First-principles data

When caesium hexafluorouranate(V) (space group R-3, no. 148) is calculated with SOGGA, the cell volume per atom is 19.4 Å3/atom. As measured, CsUF6 (R-3) has a volume of 19.58 Å³/atom (diffraction).